Simulation summary

W3Mo5N8 (P3m1) / PET-OMat-S (machine-learned potential) (remark: without LO-TO splitting) / highest phonon wavenumber at q = 0 (without LO–TO splitting) 616 cm⁻¹
zinc-blende CdTe (F-43m, #216), (110) biaxial strain, ε = +0.5% / PBEsol (remark: without LO-TO splitting) / highest phonon wavenumber at q = 0 (without LO–TO splitting) 141 cm⁻¹; vs measured: unstrained CdTe (F-43m): highest zone-centre phonon 141 cm⁻¹ (Raman scattering)
SnGeSi2O8 (P2/m) / SevenNet-l3i5 (machine-learned potential) (remark: without LO-TO splitting) / highest phonon wavenumber at q = 0 (without LO–TO splitting) 881 cm⁻¹
CsCl-type CoSi (Pm-3m) / PBE (remark: without LO-TO splitting) / highest phonon wavenumber at q = 0 (without LO–TO splitting) 265 cm⁻¹; vs measured: CoSi (P213): highest zone-centre phonon 420 cm⁻¹ (single crystal, infrared reflectivity)
Sn2SSe (P4/mmm), -0.8% uniaxial strain along [100] / SevenNet-0 (machine-learned potential) (remark: without LO-TO splitting) / highest phonon wavenumber at q = 0 (without LO–TO splitting) 69 cm⁻¹
beta-CuCl / revPBE (remark: without LO-TO splitting) / highest phonon wavenumber at q = 0 (without LO–TO splitting) 229 cm⁻¹; vs measured: CuCl (F-43m): highest zone-centre phonon 166 cm⁻¹ (4.2 K, inelastic neutron scattering)
GeS, two-dimensional crystal, isotropic in-plane strain of +1.5% / PBEsol (remark: without LO-TO splitting) / highest phonon wavenumber at q = 0 (without LO–TO splitting) 336 cm⁻¹
rutile MnF2 (P42/mnm), +2.4% biaxial strain in the (001) plane / PBEsol (remark: not the ground state; without LO-TO splitting) / highest phonon wavenumber at q = 0 (without LO–TO splitting) 440 cm⁻¹; vs measured: unstrained MnF2 (P42/mnm): highest zone-centre phonon 476 cm⁻¹ (polarized Raman scattering at room temperature)
ordered InP₀.₅As₀.₅ (P3m1, #156) / PET-OMat-S (machine-learned potential) (remark: without LO-TO splitting) / highest phonon wavenumber at q = 0 (without LO–TO splitting) 286 cm⁻¹
wurtzite ZnO (P63mc) / rigid-ion Morse (force field) (remark: without LO-TO splitting) / highest phonon wavenumber at q = 0 (without LO–TO splitting) 658 cm⁻¹; vs measured: highest zone-centre phonon 552 cm⁻¹ (the silent B1 mode, at 10 K, by inelastic neutron scattering, on a single crystal)
sphalerite (ZnS), ε_[110] = +1%, uniaxial / PBE (remark: without LO-TO splitting) / highest phonon wavenumber at q = 0 (without LO–TO splitting) 261 cm⁻¹; vs measured: unstrained ZnS (F-43m): highest zone-centre phonon 276.9 cm⁻¹ (inelastic neutron scattering at room temperature)
Ta7W (Im-3m) / MACE-MPA-0 (machine-learned potential) (remark: without LO-TO splitting) / highest phonon wavenumber at q = 0 (without LO–TO splitting) 158 cm⁻¹
LaIrSi3 (I4mm), -1% biaxial strain in the (001) plane / r²SCAN (remark: without LO-TO splitting) / highest phonon wavenumber at q = 0 (without LO–TO splitting) 382 cm⁻¹
ordered W₀.₂₅Mo₀.₇₅N (P3m1, #156), P3m1 ordered phase, 12% dissimilar pairs / PET-OMat-S (machine-learned potential) (remark: without LO-TO splitting) / highest phonon wavenumber at q = 0 (without LO–TO splitting) 612 cm⁻¹
wurtzite GaN (P6₃mc, #186) / PET-MAD-S 1.6 (machine-learned potential) (remark: without LO-TO splitting) / highest phonon wavenumber at q = 0 (without LO–TO splitting) 682 cm⁻¹; vs measured: highest zone-centre phonon 692 cm⁻¹ (300 K, inelastic x-ray scattering)
WSeTe, two-dimensional crystal / PBE (remark: without LO-TO splitting) / highest phonon wavenumber at q = 0 (without LO–TO splitting) 273 cm⁻¹